| Crystal | Space group | System | Functional | Remark | Result | observed |
|---|---|---|---|---|---|---|
| Y3In3AlGaN8 | Cm, no. 8 | - | DFT (LDA) | doubtful | direction-averaged hole mass m_h (harmonic mean) 0.888 mₑ | - |
| Ga3AlAs4 | Cm | (010) surface, 10.2 Å film | DFT-PBE | - | mean distance to the closest neighbouring atom 2.477 Å; film thickness t from the outermost nuclear positions 8.635 Å; shortest interatomic distance 2.446 Å | - |
| β-LiAsSe2(010) surface | - | film 13.5 angstroms in thickness | HSE06+D3(BJ) | - | ionization potential 5.53 eV | - |
| CoPtNi(100) surface | P4/nmm, no. 129 | film 6.6 angstroms in thickness | EAM (force field) | - | surface energy per unit area 2.56 J/m^2 | - |
| Zr2P2ClBr | - | Ge substituting for P (site 1 of 2) in a sheet, under -2% of biaxial strain in its plane, 25% Ge | DFT-PBEsol | doubtful | workfunction 4.01 eV | - |
| HfZrSe3Te | Pm | sheet, 1 layer | DFT (LDA) | - | cleavage energy E_cl 0.30 J/m^2 | - |
| ordered Sn0.8Ge0.2Se0.2Te0.8 | R3m, no. 160 | - | WC | doubtful: it includes the strain energy of another functional's geometry | formation energy from the elements -0.29 eV/atom | - |
| ordered In0.5Al0.5P0.75As0.25 | Amm2, no. 38 | neutral point defect Va_{Al} (next to 2 As and 2 P), 32-atom simulation cell, with respect to the elemental phases | r2SCAN+D3(BJ)-ATM | - | formation energy E_f 4.81 eV | - |
| Bi3SbTe6 | Cm, no. 8 | sheet, number of layers: 1 | PBEsol+D3 | - | electron affinity χ 4.14 eV | - |
| wurtzite ZnO | P63mc | (10-10) surface, 11.4 Å film | PBE0@PBE | - | computed band gap E_g 3.24 eV | bulk ZnO (P63mc): band gap = 3.44 eV |
| Si2CGe(11-20) surface | P3m1, no. 156 | film 6.9 angstroms in thickness | DFT-PBE | - | surface energy per unit area 0.28 J/m^2 | - |
| InSbSeTe2 | R3m, no. 160 | - | r2SCAN+D3(BJ) | doubtful | conduction-band effective mass 0.22 mₑ | - |
| ordered MoS1.5Se0.5 | P3m1, no. 156 | - | PBE+D3(BJ) | - | computed width of the largest electronic gap close to E_F 0.699 eV; computed energy separation between the highest filled and lowest empty states 0.699 eV | MoS1.5Se0.5 (alloy, P63/mmc): optical gap = 1.79 eV (1 layer, photoluminescence) |
| VNbS4(100) surface | Cmmm, no. 65 | film 4.1 angstroms in thickness | DFT-PBE | doubtful: it includes the strain energy of another functional's geometry | surface energy per unit area 0.77 J/m^2 | - |
| ordered Cd0.6Hg0.4S0.6Se0.4(11-20) surface | R3m, no. 160 | film 4.3 angstroms in thickness | DFT-PBE | - | ionization potential 5.70 eV | - |
| Ge6Si | C2/m, no. 12 | neutral point defect Va_{Ge} (site 6 of 6), silicon-rich, 56 atoms/cell | DFT (LDA) | doubtful: it includes the strain energy of another functional's geometry | formation energy E_f 2.91 eV | - |
| W2MoS3Se3 | Cm, no. 8 | sheet, 2 layers thick | optB86b-vdW | doubtful | ionization potential 4.99 eV | - |
| TiMoAl6 | C2/m, no. 12 | neutral point defect O_{i}, 24-atom supercell | DFT-r2SCAN | - | maximum host-atom displacement 0.198 Å | - |
| ordered HfSnSe2.5S1.5 | - | sheet | DFT-PBEsol | - | mean distance to the closest neighbouring atom 2.592 Å; height difference Δz between the highest and lowest atoms 3.252 Å; length of lattice vector a 7.359 Å; b-axis length 7.486 Å; average distance d_avg from Se to the 3 nearest atoms 2.688 Å; average distance d_avg from S to the 3 nearest atoms 2.570 Å | - |
| ZrCuSiAs | P4/nmm, no. 129 | point defect Nb_{Zr}, 1 in every 8 substituted | DFT-PBEsol | - | length of lattice vector a 3.623 Å; c lattice constant 9.520 Å; average nearest-neighbor distance at the 8-coordinate dopant site 2.711 Å; relative variation of the volume per atom -0.793 % | - |
| BP | P63/mmc, no. 194 | sheet, number of layers: 1 | DFT-HSE06 | - | computed band gap E_g 1.36 eV | bulk BP (F-43m): band gap = 2.0 eV (300 K) |
| FePtPd | P1, no. 1 | - | DFT-r2SCAN | - | magnetic moment 1.33 Bohr magnetons per atom | - |
| ZnSnCTe(11-20) surface | R3m, no. 160 | film 3.8 angstroms in thickness | DFT-PBEsol | - | ionization potential 5.07 eV | - |
| BiI3 | - | sheet | DFT-PBE | - | formation energy from the elements -0.64 eV/atom | - |
| ordered WS0.5Se1.5 | P3m1, no. 156 | - | r2SCAN+rVV10 | - | computed width of the largest electronic gap close to E_F 1.037 eV; computed energy separation between the highest filled and lowest empty states 1.037 eV | - |
| Sr3MgSe4 | Pm-3m, no. 221 | - | DFT-PBEsol | - | formation energy from the elements -1.77 eV/atom | - |
| Ga2BAs3(100) surface | Imm2, no. 44 | film 7.6 angstroms in thickness | DFT-PBE | - | computed band gap E_g 0.59 eV | - |
| tetragonal WSi2 | I4/mmm | neutral W vacancy, 27-atom cell | DFT-PBEsol | - | DOS within ~0.4 eV of E_F 0.167 states/eV per atom | - |
| L12 AuAg3(111) surface | - | film 7.0 angstroms in thickness | DFT-PBEsol | - | mean distance to the closest neighbouring atom 2.856 Å; film thickness t from the outermost nuclear positions 4.674 Å; shortest interatomic distance 2.845 Å | - |
| ordered PdGe0.5Si0.5(010) surface | Pmn21, no. 31 | film 11.6 angstroms in thickness | DFT-PBE | - | DOS within ~0.2 eV of E_F 0.473 states/eV per atom | - |
| GeSi2N4 | Pm, no. 6 | point defect C_{N} (site 2 of 8), 1 in every 16 substituted | optB88-vdW | - | net μ_spin per cell 1 μB; maximum spin magnetic moment on a single atom 0.365 μB | - |
| TaW6 | C2/m, no. 12 | - | DFT-PBEsol | - | volume 15.9 A^3/atom | - |